DFT results

SrCaTi2O6 (I-42m), +1% uniaxial strain along [110], other dimensions held / CHGNet 0.3.0 (machine-learned potential) / strain energy 0.648 meV/atom / uniaxial stress (tension positive) 2.352 GPa
monoclinic Cu<sub>2</sub>GeS<sub>3</sub> / r²SCAN+rVV10 / computed electronic band gap 0.41 eV; vs observed: band gap 1.59 eV (exciton photoluminescence)
Sn<sub>2</sub>AuNi<sub>5</sub> (Amm2), -1.5% uniaxial strain parallel to [010] / LAK / mean density of states in a window of roughly ±0.2 eV centred on E<sub>F</sub> 0.536 states/eV per atom
cubic CsGeI<sub>3</sub> (Pm-3m) / PBE+D3 / formation energy from the elements -1.16 eV per atom
GaScBa<sub>2</sub>O<sub>4</sub>F<sub>2</sub> (I4/mmm), ε<sub>biax</sub> = +0.5% in the (110) plane / DFT (LDA) / CBM effective mass 0.49 m₀
calcite-type InBO<sub>3</sub> (R-3c) / DFT-PBEsol / volume per atom 10.5 Å³ per atom; vs observed: volume 10.36 Å³/atom (296 K, diffraction)
Mg<sub>2</sub>LaB (P6<sub>2</sub>22) / DFT-PBE / computed electronic band gap 0.00 eV
ReHfS<sub>3</sub>Se (P3m1), under +1.5% shear between [1-100] and [0001] / rev-vdW-DF2 / mean density of states in a window of roughly ±0.2 eV centred on E<sub>F</sub> 0.457 states/eV per atom
ZnMgSi<sub>2</sub>O<sub>6</sub> (C2/c), under +2.25% shear between [100] and [010] / DFT-PBEsol / computed direct band gap 4.214 eV
Si<sub>5</sub>C<sub>4</sub>Ge (Cm), ε<sub>biax</sub> = +1.6% in the (001) plane / PET-OMAD-S (machine-learned potential) / strain energy 6.670 meV/atom / mean in-plane normal stress in the tension-positive convention 5.482 GPa
Fe<sub>2</sub>ErTbO<sub>6</sub> (P1) / PBE+U / formation energy from the elements -2.89 eV per atom
Sn<sub>4</sub>Cu<sub>3</sub>Au (C2), ε<sub>biax</sub> = +0.5% in the (001) plane / PET-MAD-S 1.6 (machine-learned potential) / volume per atom 19.9 Å³ per atom
Sn<sub>2</sub>Rb<sub>2</sub>Cl<sub>3</sub>I<sub>3</sub> (Pmmm) / DFT-PBE / volume per atom 42.2 Å³ per atom
Al3PAsSb (Imm2) / DFT-r2SCAN / volume per atom 24.1 Å³ per atom
Mn<sub>3</sub>CrO<sub>8</sub> (C2/m) / optB88-vdW (remark: doubtful: it includes the strain energy of another functional's geometry) / formation energy from the elements -2.16 eV per atom
NbTaY<sub>2</sub>O<sub>8</sub> (C2), -3% uniaxial strain parallel to [010] / DFT-PBE / strain energy 7.251 meV/atom / uniaxial stress (tension positive) -6.104 GPa
ZnSnS3 (R-3), on the lattice of CdSnS3 / PBE+D3(BJ) / mean nearest-neighbor separation 2.373 Å / mean bond length between the Zn site and its 3 nearest neighbours 2.316 Å
Bi2Te2S, sheet, +2.4% uniaxial strain along a shortest lattice vector / DFT-PBE / electron affinity 4.69 eV
NiCo<sub>4</sub>Fe<sub>5</sub> (P4/mmm) / DFT-PBE / mean density of states in a window of roughly ±0.2 eV centred on E<sub>F</sub> 0.847 states/eV per atom / spin polarization near the Fermi level -67.70 % / maximum site-projected spin moment 2.733 μ_B
ZnPd<sub>2</sub>Ti (P4/mmm), ε<sub>biax</sub> = +3% in the (001) plane / DFT-PBEsol / mean density of states in a window of roughly ±0.2 eV centred on E<sub>F</sub> 0.834 states/eV per atom / average Fermi velocity 3.070 10⁵ m/s / strain energy 19.39 meV/atom / mean in-plane normal stress in the tension-positive convention 7.863 GPa
WNbS<sub>4</sub>, freestanding sheet, biaxial in-plane strain ε = +2.4% / GFN1-xTB (tight binding) / softest optical mode frequency at q = 0 (negative if unstable) 100.7 cm^-1
Mg3ZnO4 (P3m1), -1.5% biaxial strain in the (11-20) plane / PET-OMAD-S (machine-learned potential) / strain energy 2.457 meV/atom / mean in-plane normal stress in the tension-positive convention -2.127 GPa
HfZrPb<sub>2</sub>O<sub>6</sub> (P4/mmm), constrained to the Pb<sub>2</sub>ZrTiO<sub>6</sub> lattice / LDA (VWN) / computed direct band gap 2.323 eV
Co<sub>2</sub>VTiSi<sub>2</sub> (Pmc2<sub>1</sub>), -1.2% uniaxial strain parallel to [001] / DFT-PBE / volume per atom 12.5 Å³ per atom
Sn<sub>3</sub>Ge<sub>2</sub>Si (Cm) / GFN1-xTB (tight binding) / volume per atom 27.9 Å³ per atom
fluorite-type In<sub>2</sub>Pt, external pressure of 3 GPa / SevenNet-0 (machine-learned potential) (remark: without LO-TO splitting) / ω<sub>max</sub>(Γ) 119 cm^-1
CuTaS<sub>2</sub> (P6<sub>3</sub>mc), ε<sub>biax</sub> = -3% in the (0001) plane / DFT-PBE / mean density of states in a window of roughly ±0.2 eV centred on E<sub>F</sub> 0.032 states/eV per atom / strain energy 19.24 meV/atom / mean in-plane normal stress in the tension-positive convention -6.299 GPa
antifluorite Be<sub>2</sub>Si, ε<sub>biax</sub> = -1% in the (001) plane / DFT (LDA) / computed electronic band gap 0.00 eV
ZrNCl, freestanding sheet, biaxial in-plane strain ε = -1.2% / DFT-PBEsol / electron affinity 4.48 eV
InAlCuO4 (R3m) / DFT-PBEsol / magnetic moment 0.14 Bohr magnetons per atom
beta1-ZnNi, +1% uniaxial strain parallel to [110] / optB88-vdW / mean density of states in a window of roughly ±0.2 eV centred on E<sub>F</sub> 0.305 states/eV per atom / strain energy 0.450 meV/atom / uniaxial stress (tension positive) 1.084 GPa
Ti<sub>3</sub>NbO<sub>8</sub> (Immm), ε<sub>biax</sub> = -1% in the (001) plane / PET-OMat-S (machine-learned potential) / volume per atom 10.9 Å³ per atom